Simulation summary

PET-OMAD-S (machine-learned potential) gives SrNbNO2 in Ima2 (remark: without LO-TO splitting) a top zone-centre optical mode of 943 cm⁻¹.

rVV10 gives Ca2Al2Se5 in P-3m1 (+0.5% biaxial strain in the (0001) plane) (remark: without LO-TO splitting) a top zone-centre optical mode of 442 cm⁻¹.

DFT-PBEsol gives AlB3P2Sb2 in Cmm2 (at a pressure of 12 GPa) (remark: without LO-TO splitting) a top zone-centre optical mode of 691 cm⁻¹.

AM05 predicts that Cl6SnZr in R-3 (remark: without LO-TO splitting) has a top zone-centre optical mode of 319 cm⁻¹.

DFT-PBEsol gives Ta2SiGe in P2/m (remark: without LO-TO splitting) a top zone-centre optical mode of 377 cm⁻¹.

DFT-HSE06 predicts that YRu2GeSi in I4mm (+3% biaxial strain in the (001) plane, other dimensions held) (remark: without LO-TO splitting) has a top zone-centre optical mode of 364 cm⁻¹.

MACE-MPA-0 (machine-learned potential) predicts that MoN2Ta in Pmma (remark: without LO-TO splitting) has a top zone-centre optical mode of 570 cm⁻¹.

DFT-HSE06 gives Ge2LuO7Sc in C2 (remark: without LO-TO splitting) a top zone-centre optical mode of 964 cm⁻¹.

DFT-PBEsol gives Al3As2Ga3P4 in P3m1 (remark: without LO-TO splitting) a top zone-centre optical mode of 457 cm⁻¹.

PET-MAD-S 1.6+D3(BJ) (machine-learned potential) gives C6HfSi2Ti3 in P3m1 (remark: without LO-TO splitting) a top zone-centre optical mode of 833 cm⁻¹.

MACE-MPA-0 (machine-learned potential) gives AlV3 in P4/mmm ((100) in-plane biaxial strain of -2.4%, no out-of-plane cell relaxation) (remark: without LO-TO splitting) a top zone-centre optical mode of 331 cm⁻¹.

rVV10 gives Zr2S3Te in P3m1 (remark: without LO-TO splitting) a top zone-centre optical mode of 314 cm⁻¹.

PET-OMat-S (machine-learned potential) gives BrCl4Cs2ITh in Cm (remark: without LO-TO splitting) a top zone-centre optical mode of 276 cm⁻¹.

DFT (LDA) gives AuNaTe in F-43m (remark: without LO-TO splitting) a top zone-centre optical mode of 192 cm⁻¹.

Measurements on COS (R3m) find a highest zone-centre phonon of 2004 cm⁻¹ (film, 65 K, infrared transmission at normal incidence). HSE06+D3 predicts that COS in R3m (at a pressure of 4.5 GPa) (remark: without LO-TO splitting) has a top zone-centre optical mode of 2093 cm⁻¹.

r2SCAN+rVV10 gives Bi4S7Sn in P-3m1 (remark: without LO-TO splitting) a top zone-centre optical mode of 266 cm⁻¹.

MACE-MPA-0 (machine-learned potential) predicts that CuHfPdSi2 in I-4m2 (remark: without LO-TO splitting) has a top zone-centre optical mode of 507 cm⁻¹.

r2SCAN+D4 predicts that BeMgSe2 in P-4m2 (remark: without LO-TO splitting) has a top zone-centre optical mode of 512 cm⁻¹.

DFT-r2SCAN gives Al6As4BSb3 in C2/m (remark: without LO-TO splitting) a top zone-centre optical mode of 293 cm⁻¹.

DFT (LDA) gives Bi2GeS in I-42d (remark: doubtful: it relaxed to a cell whose proportions differ from the given one's by over 8%; without LO-TO splitting) a top zone-centre optical mode of 209 cm⁻¹.

DFT-HSE06 gives CGeNbZr in P-6m2 (remark: without LO-TO splitting) a top zone-centre optical mode of 597 cm⁻¹.

DFT-PBEsol predicts that CuInS4Si in I-4 ((001) in-plane biaxial strain of +1%, no out-of-plane cell relaxation) (remark: without LO-TO splitting) has a top zone-centre optical mode of 511 cm⁻¹.

PET-OMat-S (machine-learned potential) predicts that AlAs3In3Sb in Amm2 (remark: without LO-TO splitting) has a top zone-centre optical mode of 320 cm⁻¹.

DFT-PBEsol gives calcium ferrite-type In2O4Sr (remark: without LO-TO splitting) a top zone-centre optical mode of 586 cm⁻¹.

DFT (LDA) predicts that Cu2Se in Pn-3m (remark: without LO-TO splitting) has a top zone-centre optical mode of 359 cm⁻¹.

DFT-r2SCAN predicts that Au4HfMn in P4/mmm (at a pressure of 8 GPa) (remark: without LO-TO splitting) has a top zone-centre optical mode of 197 cm⁻¹.

DFT-HSE06 gives Pt2CuLi in Fm-3m (remark: without LO-TO splitting) a top zone-centre optical mode of 428 cm⁻¹.

DFT-HSE06 gives gamma''-NbNi3 in I4/mmm (remark: without LO-TO splitting) a top zone-centre optical mode of 252 cm⁻¹.

HISS predicts that Rh2SnY in I4/mmm (remark: without LO-TO splitting) has a top zone-centre optical mode of 221 cm⁻¹.

SevenNet-0+D3(BJ) (machine-learned potential) predicts that KAlGeO4 in I-4 (remark: without LO-TO splitting) has a top zone-centre optical mode of 885 cm⁻¹.

PET-OMAD-S (machine-learned potential) predicts that InPtY2 in P4/mmm (remark: without LO-TO splitting) has a top zone-centre optical mode of 170 cm⁻¹.

DFT-PBEsol gives CaLa2Mg3 in P4/mmm (remark: without LO-TO splitting) a top zone-centre optical mode of 206 cm⁻¹.